First-principles data

We ran PET-OMAD-S+D3(BJ) (machine-learned potential) on BeZnS2 (Pmc21, No. 26) and found that its ΔHf is -1.01 eV atom⁻¹.

We ran HSE06+D3 on HgPSeS2 (C2/m, No. 12) and found that its calculated Eg^dir is 1.809 eV.

We ran r²SCAN on beta-SbO2 (C2/c, No. 15) and found that its ΔHf is -1.50 eV atom⁻¹. Experiment gives Sb2O4 (cervantite, Pna21) a formation enthalpy of -907.5 kJ/mol, or -1.568 eV/atom (298.15 K).

We ran GGA-PBEsol on MAX-phase V2CGe ([1-100]–[11-20] shear strain: +2.25%) and found that its electron-phonon coupling strength λ is 0.433 and its 300 K electron mean free path is 4.979 nm.

We ran MACE-MPA-0 (machine-learned potential) on Ti4AlN2S (P-6m2) and found that its polycrystalline shear modulus in the Voigt-Reuss-Hill approximation is 113.6 GPa, its aggregate Young's modulus Y (VRH) is 278.0 GPa, its C11 is 307.2 GPa, its C12 is 79.20 GPa, its C13 is 107.4 GPa and its C33 is 307.6 GPa.

We ran EAM (force field) on NiAu (P4/nmm, No. 129) (external pressure of 6 GPa) and found that its lowest q = 0 optical phonon frequency ν_opt (minus sign if imaginary) is 84.78 1/cm.

We ran r²SCAN+D3(BJ) on CaClI (C2/m, No. 12) (external pressure of 1.5 GPa) and found that its atomic volume is 31.8 Å³ per atom.

We ran HSE on Cs2Sn2Cl5I (Amm2, No. 38) (biaxial ε∥ = +1%, (001) plane) and found that its d_max from Cs to its first coordination shell is 3.958 Å and its out-of-plane strain ε⊥ for the (001) orientation is -0.429 %.

When Ga2AlAsTe3 (Cm, No. 8) is calculated with LDA, the atomic volume is 27.5 Å³ per atom.

When BaPt4Cd (F-43m, No. 216) (+2% equibiaxial strain in (001), other strain components zero) is calculated with r²SCAN, the mean nearest-neighbour (NN) spacing is 2.911 Å, the shortest Ba nearest-neighbour distance is 3.247 Å and the d_max from Ba to its first coordination shell is 3.411 Å.

We ran GGA-PBEsol on Ag2GeTe2O (Cmc21) and found that its atomic volume is 25.2 Å³ per atom.

We ran PET-MAD-S 1.6 (machine-learned potential) on ZrNb3C2P2 (P3m1) and found that its lowest q = 0 optical phonon frequency ν_opt (minus sign if imaginary) is 110.6 1/cm.

We ran GGA-PBEsol on Ba3SrBi2In2S10 (Cm, No. 8) and found that its K0 is 44 GPa.

We ran EV93 on CuMgZnAlTe4 (I-4, No. 82) and found that its electron effective mass m* is 0.17 m_e.

When TaRu3 (P63/mmc, No. 194) is calculated with HSE, the ΔHf is -0.26 eV atom⁻¹.

We ran r²SCAN+SOC on NbRu3Si4 (R3, No. 146) and found that its DOS near EF (about ±0.2 eV) is 0.508 states/eV per atom.

When GaSi2HS (P3m1, No. 156) is calculated with r²SCAN+rVV10, the cell length a is 3.746 Å, the unit cell dimension c is 7.896 Å, the density is 2.750 g/cc and the mean nearest-neighbour (NN) spacing is 2.010 Å.

When MgCa2S3 (Immm) is calculated with MN12-SX, the calculated Eg^dir is 4.362 eV.

We ran r²SCAN on stannite Cu2CdSnTe4 (ε_[001] = -0.8%, uniaxial) and found that its lowest q = 0 optical phonon frequency ν_opt (minus sign if imaginary) is 43.75 1/cm.

When NaYO2 (P63/mmc) (+1% uniaxial strain along [11-20]) is calculated with TM, the atomic volume is 14.0 Å³ per atom. When unstrained NaYO2 (C2/c) is measured, the volume is 13.62 Å³/atom (diffraction).

When GaAl6As7 (R3m) is calculated with r²SCAN (remark: without LO-TO splitting), the maximum zone-center phonon frequency (no LO-TO splitting) is 394 1/cm.

When Fe2InGe (Fm-3m, No. 225) is calculated with LDA (remark: not the ground state; doubtful), the lowest q = 0 optical phonon frequency ν_opt (minus sign if imaginary) is 159.9 1/cm.

When KHg2InSe4 (I222, No. 23) ([100]–[010] shear strain: +1.5%) is calculated with GGA-PBEsol, the low-frequency dielectric constant is 11.0.

We ran PET-OMat-S (machine-learned potential) on Au3Cu2In (P-6m2) and found that its atomic volume is 17.0 Å³ per atom.

When Co2HfSi2 (Fmmm) is calculated with HSE, the DOS near EF (about ±0.4 eV) is 0.288 states/eV per atom.

We ran AM05 on Ta2W3V4 (P-3m1, No. 164) and found that its DOS near EF (about ±0.2 eV) is 1.090 states/eV per atom.

We ran LDA on AlCoIrNi (Pmmm, No. 47) and found that its DOS near EF (about ±0.2 eV) is 1.258 states/eV per atom, its average electron speed at the Fermi level is 2.641 10⁵ m/s, its degree of spin polarisation around EF is -2.87 % and its largest on-site spin moment is 0.327 μB.

When rhombohedral S is calculated with HSE06+D3, the lowest q = 0 optical phonon frequency ν_opt (minus sign if imaginary) is 65.85 1/cm.

We ran r²SCAN on AgCuAl2 (R3m, No. 160) and found that its electron-phonon resistivity at 300 K is 9.6 μΩ cm.

When NbWS4 (Amm2) is calculated with rVV10 (remark: without LO-TO splitting), the maximum zone-center phonon frequency (no LO-TO splitting) is 399 1/cm.

When LiAgIn2Te4 (I-4, No. 82) is calculated with PBE0, the calculated Eg^dir is 2.220 eV.

We ran HSEsol+SOC on La4Cd3Ga (R-3m) and found that its calculated electronic band gap is 0.00 eV.